First-principles data

Q: What does PBEsol give for wurtzite InP in P6₃mc, #186 (+1.5% strain applied along the [0001] axis)?
A: The electron effective mass is 0.05 m_e.
Measurements on InP (P63mc) find an electron mass of 0.078 m_e (nanostructure, along c, magneto-photoluminescence up to 29 T).

Task: estimate the PBE result for MgHfO₃ in I4/mcm, #140.
Answer: electron effective mass 0.33 m_e

Q: What does GLLB-SC give for SiO₂ in P6₂22, #180 (+1.5% strain along the [11̄00] axis, no transverse cell relaxation)?
A: The electron effective mass is 0.56 m_e.
When SiO2 (amorphous) is measured, the electron mass is 0.5 m_e (film, tunnelling effective mass, thermally grown thin oxide, Fowler-Nordheim tunnelling).

Q: What does PBEsol give for Sn₃N₄ in P31c, #159?
A: The electron effective mass is 0.09 m_e.